hexagonal Y3Au2Ag3(10-10) (#189), 19.1 Å thick | PBEsol | surface energy: 1.45 J/m²
tetragonal ordered AlAs0.5Sb0.5 (#122), gallium dopant on an aluminum site (Ga(Al)), 5% Ga doping | HSE06 | calculated widest band gap in the vicinity of the Fermi level: 1.843 eV | calculated occupied-unoccupied gap: 1.843 eV
tetragonal Hf2RuRh(110) (#123), 4.5 Å thick | vdW-DF3-opt2 | surface energy: 2.01 J/m²
monoclinic InGa5P6 (#6), neutral gallium-site vacancy (V(Ga)) (site 2 of 5), 24-atom supercell, referenced to the pure elements | r²SCAN | ΔEf: 4.65 eV
tetragonal NiAl5 (#140), silicon dopant on an aluminum site (Si(Al)) (10-fold site), 1 out of 40 | PET-MAD-S 1.6 (machine-learned potential) | ΔE_sub: 0.37 eV
tetragonal MnCo4(110) (#87), 3.9 Å thick | r²SCAN | average nearest-neighbour interatomic distance: 2.321 Å | film thickness measured between the outermost atomic centers: 2.635 Å | minimum nearest-neighbour distance: 2.280 Å
tetragonal Y2PdGa7 (#99), neutral interstitial gallium (Ga(i)), 30-atom supercell, referenced to the pure elements | HSE06 (remark: doubtful: it includes the strain energy of another functional's geometry) | ΔEf: 2.90 eV
triclinic Mo2RuSe4 (#2), tellurium dopant on a selenium site (Te(Se)) (site 4 of 4), 1 out of 16 | PET-MAD-S 1.6 (machine-learned potential) | ΔE_sub: 0.58 eV
orthorhombic SrAg2SnS4 (#23) | PBEsol | formation enthalpy: -0.74 eV/atom
monoclinic IrPTe(001) (#14), 12.1 Å thick | N12-SX | calculated direct gap Eg,dir: 0.760 eV
orthorhombic Sn2Se3(010) (#62), 8.0 Å thick | r²SCAN | average nearest-neighbour interatomic distance: 2.573 Å | film thickness measured between the outermost atomic centers: 7.883 Å | minimum nearest-neighbour distance: 2.495 Å
trigonal Mg3IrZn8 (#156), silver dopant on a magnesium site (Ag(Mg)) (next to 4 Mg and 12 Zn), 1 out of 9 | r²SCAN | mean density of states in a window of roughly ±0.4 eV centred on EF: 0.232 states/eV per atom
orthorhombic MgIn3Sn2(010) (#65), 7.1 Å thick | HSE06 (remark: doubtful) | mean density of states in a window of roughly ±0.2 eV centred on EF: 0.485 states/eV per atom
HP2-SiS2 (#14), copper dopant on a silicon site (Cu(Si)) (site 2 of 3), 1 out of 12 | HSE06 (remark: doubtful: the moment doesn't fit the electron count, so bands are partly filled on this k-mesh) | calculated widest band gap in the vicinity of the Fermi level: 2.426 eV | calculated occupied-unoccupied gap: 0.000 eV | total magnetization of the cell: 0.500 Bohr magnetons | largest local spin magnetic moment μ_spin: 0.125 Bohr magnetons
orthorhombic Bi2OS2 (#72), antimony dopant on a bismuth site (Sb(Bi)), 1 out of 12 | DD-PBE0 | calculated widest band gap in the vicinity of the Fermi level: 2.075 eV | calculated occupied-unoccupied gap: 2.075 eV [experiment: Bi2OS2 (P4/nmm): optical gap = 0.99 eV (from a Tauc plot that assumes a direct transition, at an unstated temperature, by diffuse reflectance, on a powder)]
Pt3Pd (P63/mmc) | PBEsol | formation enthalpy: 0.03 eV/atom
rhombohedral FeNi6(11-20) (#148), 9.8 Å thick | PBEsol | calculated energy gap: 0.00 eV
L12 Pt3In(311), 6.0 Å thick | SG4 (remark: doubtful: it includes the strain energy of another functional's geometry) | surface energy: 1.97 J/m²
Sr2PtZn7 (P-4m2), neutral Zn vacancy (site 5 of 5), 30-atom cell | HSE06 | mean density of states in a window of roughly ±0.4 eV centred on EF: 0.377 states/eV per atom
GdPdIn (P-62m), (10-10) surface, 13.1 Å film | PBEsol | mean density of states in a window of roughly ±0.2 eV centred on EF: 0.951 states/eV per atom | spin polarization near the Fermi level: -18.10 % | largest local spin magnetic moment μ_spin: 7.016 Bohr magnetons
orthorhombic GaSBr (#31) | SCAN | calculated direct gap Eg,dir: 2.620 eV
trigonal RhCu2(0001) (#164), 6.3 Å thick | BLYP | E_vac − EF: 4.72 eV
tetragonal La5Ag3 (#123), strontium dopant on a lanthanum site (Sr(La)) (next to 8 Ag and 6 La), 1 out of 20 | HSE06 | mean density of states in a window of roughly ±0.4 eV centred on EF: 0.951 states/eV per atom
monoclinic CaMg11Pd (#12), cadmium dopant on a magnesium site (Cd(Mg)) (next to 10 Mg), 4.55% Cd doping | SOGGA | mean density of states in a window of roughly ±0.4 eV centred on EF: 0.475 states/eV per atom
LuSn2, slab model of the (001) surface, ~8 Å thick, outermost Lu replaced by Y | HSE12s (remark: doubtful) | mean density of states in a window of roughly ±0.2 eV centred on EF: 0.401 states/eV per atom
monoclinic La3InSn3(100) (#12), 11.4 Å thick | HSE06 | calculated energy gap: 0.00 eV
tetragonal Mg5RhCu4 (#123), neutral copper-site vacancy (V(Cu)) (14-fold site), 40-atom supercell, referenced to the pure elements | HSE06 (remark: doubtful: it includes the strain energy of another functional's geometry) | ΔEf: 0.55 eV
orthorhombic ZrTi2WN2 (#38) | PET-OMAD-S (machine-learned potential) | bulk modulus K: 222 GPa
orthorhombic La3ScO6 (#38) | r²SCAN | mean atomic volume: 15.7 Å^3/atom
Ca2H3Br (P-3m1), neutral Ca interstitial, 54-atom cell, from the pure elements | HSE06 | ΔEf: 5.16 eV
monoclinic AuI (#12), two-dimensional structure, 1 monolayer | sX-LDA | ionization energy: 6.07 eV
cubic CrIr3 (#221) | PBEsol | largest local spin magnetic moment μ_spin: 1.584 Bohr magnetons